First-principles data

When V4Co2Ni3 (Fmm2) is calculated with GGA-PBEsol, the V/N is 11.3 A^3/atom. When a sheet of NbMoS3Se (Pm) (2 layers) is calculated with HSE03 (remark: doubtful), the work function Φ is 6.05 eV. When Ga substituting for In (site 1 of 2) in InBP2 (P3m1) (1 in 8) is calculated with WC, the DOS near EF (about ±0.4 eV) is 0.127 states/eV per atom. We ran MS-PBEl on Fr2MgS2 (Ibam) and found that its formation energy from the elements is -1.28 eV atom⁻¹. We ran HSE06 on YIr3AlB (P6_3/mmc) and found that its calculated band gap is 0.00 eV. When Rb2Bi2O5 (P1) is calculated with MACE-MPA-0 (machine-learned potential), the Poisson's ratio (Voigt–Reuss–Hill average) is 0.278, the longitudinal sound velocity vl (polycrystalline) is 2.646 km s⁻¹, the vt (polycrystal) is 1.468 km s⁻¹ and the Debye temperature ΘD from the average sound velocity is 173.3 K. When Sr substituting for K in KLaO2 (P63/mmc) (1 in 8) is calculated with MS1, the calculated widest DOS gap near the Fermi level EF is 4.019 eV and the calculated HOMO-LUMO energy gap ΔEHL is 0.000 eV. We ran r2SCAN+SOC on TaNbW2Se8 (P3m1) and found that its DOS near EF (about ±0.4 eV) is 0.358 states/eV per atom. When the Y(W) defect in D019 WIr3 (x_Y = 25%) is calculated with HSE06, the DOS near EF (about ±0.4 eV) is 0.327 states/eV per atom. When Mg3Se2S (Pm) is calculated with r2SCAN+rVV10 (remark: doubtful: it includes the strain energy of another functional's geometry), the energy of mixing ΔE_mix (reference states: MgSe and MgS, both in space group R3m) is 6.172 meV per atom. In experiments on bulk GaAs0.5Sb0.5 (alloy, F-43m), the band gap is 0.81 eV. When the (001) surface of Ga2AsSb (P21) (10.9 Å film) is calculated with r²SCAN, the calculated band gap is 0.00 eV. We ran HSE06 on CuClI (P-1) (remark: doubtful: the run may have ended in a false, metastable or unconverged electronic or spin state) and found that its DOS near EF (about ±0.2 eV) is 0.382 states/eV per atom. Measurements on CdSe0.6Te0.4 (hexagonal, P63mc) find a band gap of 1.55 eV (film, optical absorption). When a (100)-oriented surface of Cd5Se3Te2 (I-4m2) (thickness t = 8.8 Å) is calculated with GGA-PBEsol, the calculated direct band gap is 1.216 eV. We ran GGA-PBEsol on the In(Cd) defect (site 1 of 6) in Cd2SSe (Pm) (site fraction 1/12) and found that its calculated widest DOS gap near the Fermi level EF is 0.516 eV and its calculated HOMO-LUMO energy gap ΔEHL is 0.000 eV. We ran r²SCAN on Ca5YAg3 (Amm2) and found that its DOS near EF (about ±0.4 eV) is 0.808 states/eV per atom and its energy of mixing ΔE_mix (reference states: Ca2Ag and Y2Ag, both in space group P-62m) is 40.25 meV per atom. When ScTiCo4Ga6 (Amm2) is calculated with GGA-PBEsol, the calculated band gap is 0.00 eV.